HSE06 hybrid DFT predicts that hexagonal Hf3Zr3PdSb2 (P-62m, No. 189) (biaxially strained by +4.5% in the (0001) plane) has a calculated band gap of 0.00 eV.
HSE06 hybrid DFT gives BeZn3Cd6S2Te8 (P1) a formation energy of -0.61 eV per atom.
WC gives orthorhombic Nb2MoO8 (Cmm2, No. 35) ((001) plane strained biaxially by +3%, remaining dimensions unchanged) a calculated smallest direct gap of 1.370 eV.
PBEsol+DMFT gives trigonal RuPdCo (P3m1, No. 156) a largest lasting moment of a d shell in the paramagnet of 1.610 μB, a largest instantaneous moment of a d shell of 1.868 μB and a mass enhancement of the quasiparticles of 3.621.
r2SCAN-L predicts that rhombohedral ordered InP0.25Sb0.75 (R3m, No. 160) has a density of states within about 0.2 eV of the Fermi level of 0.043 states/eV per atom.
r2SCAN meta-GGA predicts that rhombohedral Pb3HgSnS5 (R3m, No. 160) has a volume of 25.0 Å³ per atom.
PET-OMat-S (machine-learned potential) predicts that MgMn5Se6 (P-62m) has a formation energy of -0.50 eV per atom.
DFT (PBEsol) predicts that orthorhombic Hf2Mn2N (Cmmm, No. 65) has a density of states within about 0.2 eV of the Fermi level of 0.712 states/eV per atom, a spin polarisation near the Fermi level of -22.10 %, a shear modulus (Hill average) of 99.72 GPa, a Young's modulus (Hill average) of 250.7 GPa, a largest spin moment on one atom of 1.711 μB and a Poisson's ratio (Hill average) of 0.257.
B3PW91 predicts that tetragonal YNbO4 (I41/a, No. 88) (at 6 gigapascals) has a calculated band gap of 5.73 eV. In experiments on YNbO4 (monoclinic fergusonite, C2/c) at ambient pressure, the band gap is 4.55 eV (powder, UV-vis diffuse reflectance).
vdW-DF-C09 gives monoclinic AgCd2InSe4 (Cm, No. 8) a formation energy of -0.41 eV per atom.
r2SCAN meta-GGA predicts that tetragonal Ca2Ni4AgSb3 (P-4m2, No. 115) has a density of 6.864 g/cm³, a mean distance to the nearest neighbour of 2.649 Å, a lattice constant a of 4.341 Å, a lattice constant c of 10.12 Å and a mean distance from the Ni site to its first shell of neighbours of 2.524 Å.
TASK predicts that Sr2HgGe (Pm-3m) has a refractive index at 193 nm of 1.483.
MACE-MPA-0 (machine-learned potential) gives monoclinic Li5PO5 (C2/m, No. 12) a lowest optical phonon at the zone centre (negative if imaginary) of -473.6 cm⁻¹.
HSE06 hybrid DFT gives orthorhombic Sr4O2TeSe (Amm2, No. 38) a calculated smallest direct gap of 2.421 eV and a median energy of the optical transitions of 6.504 eV.
DFT (PBEsol) predicts that tetragonal Ni3Fe4 (I4/mmm, No. 139) has a formation energy of 0.05 eV per atom.
DFT (PBEsol) gives In2TaNbO8 (P2) (-1.2% biaxial strain in the (010) plane) a lattice constant a of 4.787 Å, a lattice constant b of 5.878 Å, a lattice constant c of 5.097 Å, a density of 7.313 g/cm³, a mean distance to the nearest neighbour of 1.955 Å and a shortest distance from Ta to its first shell of neighbours of 1.899 Å.
r2SCAN+SOC predicts that rhombohedral Ba4AgAu2Bi (R-3m, No. 166) has a calculated band gap of 0.00 eV.
SevenNet-0 (machine-learned potential) gives triclinic CaGe2O5 a formation energy of -2.12 eV per atom.
DFT (PBEsol) predicts that trigonal Ba3RuSb2O6 (P-3m1, No. 164) has a volume of 16.7 Å³ per atom.
r2SCAN+rVV10 predicts that monoclinic InNbS3 (P21/m, No. 11) (lattice fixed to that of AuNbS3) has a density of states within about 0.2 eV of the Fermi level of 0.305 states/eV per atom.
DFT (PBEsol) predicts that cubic MnFe15 (Pm-3m, No. 221) has a density of states within about 0.4 eV of the Fermi level of 0.990 states/eV per atom, a spin polarisation near the Fermi level of 37.23 % and a largest spin moment on one atom of 2.319 μB.
DFT (PBEsol) gives monoclinic In3GaAl6As6Sb4 (C2, No. 5) a mean electron effective mass of 0.06 electron masses.
HSE06 hybrid DFT gives tetragonal CaMn2P2 (I4/mmm, No. 139) (magnetic moments reversed on every other (110) plane) a net magnetic moment of 0.00 μB per atom.
HISS predicts that TaWMo4CuIr (Pmm2) (+3% biaxial strain in the (010) plane, other dimensions held) has a calculated band gap of 0.00 eV.
SevenNet-l3i5+D3(BJ) (machine-learned potential) predicts that triclinic Hf3PtSe8 (P1, No. 1) (biaxially strained by -2% in the (001) plane) has an energy relative to the unstrained cell of 5.013 meV/atom and a mean in-plane stress, positive in tension of -1.849 GPa.
DFT (PBEsol) predicts that tetragonal WRu2Ni (P4/mmm, No. 123) (remark: without LO-TO splitting) has a highest zone-center phonon frequency of 235 cm⁻¹.
DFT (PBEsol) predicts that Co2Pd2GaSb (P-6m2) has a volume of 13.8 Å³ per atom.
r2SCAN meta-GGA gives orthorhombic Ba2In2O5 (Ima2, No. 46) (uniaxial strain ∥ [010]: -1%) a volume of 17.0 Å³ per atom. Experimentally, unstrained Ba2In2O5 (Ima2) has a volume of 16.97 Å³/atom (diffraction).
DFT-LDA gives Y3NiLiCuAl3 (P-62c) a density of states within about 0.4 eV of the Fermi level of 0.801 states/eV per atom.
DFT-LDA predicts that orthorhombic BaCuSn2 (Cmcm, No. 63) has a density of states within about 0.2 eV of the Fermi level of 0.442 states/eV per atom.
PET-OMAD-S (machine-learned potential) predicts that rhombohedral Ir4B (R-3m, No. 166) has a shear modulus (Hill average) of 106.7 GPa, a Young's modulus (Hill average) of 289.0 GPa, an elastic constant C11 of 549.3 GPa, an elastic constant C12 of 195.9 GPa, an elastic constant C13 of 247.7 GPa and an elastic constant C33 of 486.8 GPa.
HSE06 hybrid DFT predicts that trigonal Nb2RhCu3Al2 (P3m1, No. 156) has a calculated band gap of 0.00 eV.